LAK gives TiRuNiGa [#99] a density of electronic states g(E) within roughly 0.2 eV on either side of the Fermi level of 0.337 states/eV per atom. DFT-LDA gives AuBiTe2 [#156] a density of electronic states g(E) within roughly 0.2 eV on either side of the Fermi level of 0.308 states/eV per atom. PBEsol+D3(BJ) predicts that CuS [P42/mmc] (+3% biaxial strain in the (001) plane) has a density of electronic states g(E) within roughly 0.2 eV on either side of the Fermi level of 0.381 states/eV per atom and an average band velocity magnitude at E_F of 6.463 10⁵ m/s. RPBE gives Ag5NiSn2 [#25] (+2.4% [001] uniaxial strain) a density of electronic states g(E) within roughly 0.2 eV on either side of the Fermi level of 0.393 states/eV per atom and a uniaxial stress σ (positive in tension) of 1.171 GPa. In experiments on Ni (Fm-3m), the ordered moment is 0.6 μB (fcc, for Ni, 0 K, neutron diffraction) and the plasma energy is 4.9 eV. In experiments on Ni (Fm-3m), the product of resistivity and mean free path is 18.3 10⁻¹⁶ Ω m² (film, 295 K, by Fuchs' model, Fuchs-Sondheimer fit of resistivity against thickness). DFT (PBEsol) predicts that Ni has a density of electronic states g(E) within roughly 0.2 eV on either side of the Fermi level of 1.650 states/eV per atom, an average band velocity magnitude at E_F of 2.854 10⁵ m/s, a spin polarization near the Fermi level of -79.52 %, a largest atomic spin magnetic moment of 0.628 Bohr magnetons, a free-carrier plasma energy averaged over all directions of 7.232 eV and an orientationally averaged ρλ figure of merit of 3.918 10⁻¹⁶ Ω m². r2SCAN meta-GGA gives MnFeCo2Ni4 [P-4m2] a density of electronic states g(E) within roughly 0.2 eV on either side of the Fermi level of 0.694 states/eV per atom, a spin polarization near the Fermi level of -57.89 % and a largest atomic spin magnetic moment of 3.564 Bohr magnetons. r2SCAN meta-GGA predicts that antiperovskite La3AlC (-3% (001) biaxial strain) (remark: doubtful: the k-mesh, or the interpolation on it, may be too coarse) has a density of electronic states g(E) within roughly 0.2 eV on either side of the Fermi level of 0.622 states/eV per atom. vdW-DF gives NbTi2Ni2Si3 [#6] a density of electronic states g(E) within roughly 0.2 eV on either side of the Fermi level of 0.904 states/eV per atom. r2SCAN+SOC gives Pb7C [#38] a density of electronic states g(E) within roughly 0.2 eV on either side of the Fermi level of 0.418 states/eV per atom. r2SCAN meta-GGA gives Fe3Co5 [#6] a density of electronic states g(E) within roughly 0.2 eV on either side of the Fermi level of 0.581 states/eV per atom, a spin polarization near the Fermi level of -56.27 % and a largest atomic spin magnetic moment of 2.820 Bohr magnetons. DFT-LDA gives CaOsO2Se [#123] (under an applied pressure of 3 GPa) a density of electronic states g(E) within roughly 0.2 eV on either side of the Fermi level of 0.399 states/eV per atom. r2SCAN meta-GGA predicts that Sr2ZrRuO6 [#87] (-1.5% (001) biaxial strain) (remark: doubtful: the average over energy may be far from the value at the Fermi level itself, and can even change the other way) has a density of electronic states g(E) within roughly 0.2 eV on either side of the Fermi level of 0.276 states/eV per atom. PBE+D3(BJ) gives Al2SeTe2 [R-3m] a density of electronic states g(E) within roughly 0.2 eV on either side of the Fermi level of 0.284 states/eV per atom. DFT (PBE) gives PtPd2NiSi4 [#6] (-1% [100] uniaxial strain) a density of electronic states g(E) within roughly 0.2 eV on either side of the Fermi level of 0.277 states/eV per atom. LAK gives Ti2TaPd3Ge3 [Amm2] (+3% biaxial strain in the (100) plane) a density of electronic states g(E) within roughly 0.2 eV on either side of the Fermi level of 0.548 states/eV per atom, an E_strain of 17.04 meV atom⁻¹ and a mean in-plane stress (negative in compression) of 4.958 GPa. DFT-LDA predicts that FeCoPt2B4 [#6] (-1.6% (100) biaxial strain) (remark: doubtful: the average over energy may be far from the value at the Fermi level itself, and can even change the other way) has a density of electronic states g(E) within roughly 0.2 eV on either side of the Fermi level of 0.235 states/eV per atom.